Simulation summary

Compound, Space group, Theory, Volume [Å³/atom], measured
tetragonal CdSe2, P-421m, r²SCAN+rVV10, 25, -
orthorhombic GaLiO2, Pnma, r²SCAN+rVV10, 8, GaLiO2 (Pna21): volume = 10.75 Å³/atom (diffraction)
Ti4B2O11, P2/c, DFT-r2SCAN, 10, -
orthorhombic Al4PtRu3, Pmmm, DFT-r2SCAN, 13, -
Zr7Co4ZnAs8, P3m1, DFT-r2SCAN, 19, -
orthorhombic CoFe2Nb2Si, Cmcm, DFT-r2SCAN, 13, -
D022 Pd3Nb, -, DFT-r2SCAN, 15, volume = 14.90 Å³/atom (diffraction)
orthorhombic Zr4HgSr23O32, Amm2, PBE0, 17, -